Calculated properties

crystal; space group; case; theory; formation energy [eV/atom]; expt.
AcRu₄Th₃; No. 6; -; DFT (r2SCAN); -0.35; -
Ca2Mo3O8; R3m; -; hybrid DFT (HSE06); -2.36; -
GeO₄RbY; No. 62; spin polarization neglected; r²SCAN+rVV10; -2.64; -
Pb6Sc7Hf8N12; P-31m; -; DFT (r2SCAN); -1.53; -
Gd3SiO5N; Cmc21; -; DFT (r2SCAN); -3.25; -
Cr₃Li₃Mg₂O₁₆Si₄; No. 12; -; r²SCAN+U; -2.73; -
Mg3V5O8; R-3m; -; r²SCAN+U; -2.47; -
B₄Fe₃V; No. 59; -; DFT (r2SCAN); -0.42; -
In2Ga3O6(AsO4); P-3; -; r²SCAN+rVV10; -1.81; -
V9S16; Pm; -; DFT (r2SCAN); -1.06; -
Bi₂KLaO₅; No. 62; -; DFT (r2SCAN); -2.01; -
Sr3AlO4F; P4/nmm; -; r²SCAN+rVV10; -3.40; -
Ge₂Li₃S₈Y₇; No. 1; -; HSEsol; -1.88; -
S₃Sr₂Y; No. 139; -; DFT-PBEsol; -2.12; -
Ga₂GeS₁₂Sc₄Zn; No. 4; -; DFT (r2SCAN); -1.44; -
CsCl-type MgRh; -; -; DFT (r2SCAN); -0.47; -
La₃O₇Sb; No. 63; -; DFT (r2SCAN); -3.16; -
As₂Be₂Ra; No. 139; -; r²SCANh; -0.74; -
CoNi₂Si₆; No. 71; -; DFT (r2SCAN); -0.41; -
GaGe₂Lu₃Mg₂O₁₂; No. 88; -; DFT (r2SCAN); -2.87; -
GeSi₉; No. 55; spin polarization neglected; hybrid DFT (HSE06); 0.03; -
pyrochlore gadolinium stannate; -; -; DFT (r2SCAN); -2.80; -
BiInS3; P21/m; -; r²SCAN+rVV10; -0.59; -
HfN₅Ti₅; No. 12; -; DFT (r2SCAN); -1.81; -
K2S; P-62m; -; r²SCAN+rVV10; -1.26; K2S (Fm-3m): formation enthalpy -380.6 kJ/mol (powder, 298.15 K, National Bureau of Standards selected value from evaluated thermochemical measurements)
Al₁₂Nb; No. 148; -; DFT (r2SCAN); -0.07; -
Al₃As₃MgTe; No. 156; -; r²SCAN+rVV10; -0.62; -
In₂PbTi₃; No. 51; -; DFT (r2SCAN); -0.16; -
Ca₂Ni₃Sr; No. 12; -; r²SCAN+rVV10; -0.06; -
Bi₂PtRh; No. 164; -; OFR2; -0.22; -
AlIn₃P₄; No. 215; -; DFT (r2SCAN); -0.46; -
MoSb₂Te; No. 2; -; DFT (r2SCAN); -0.14; -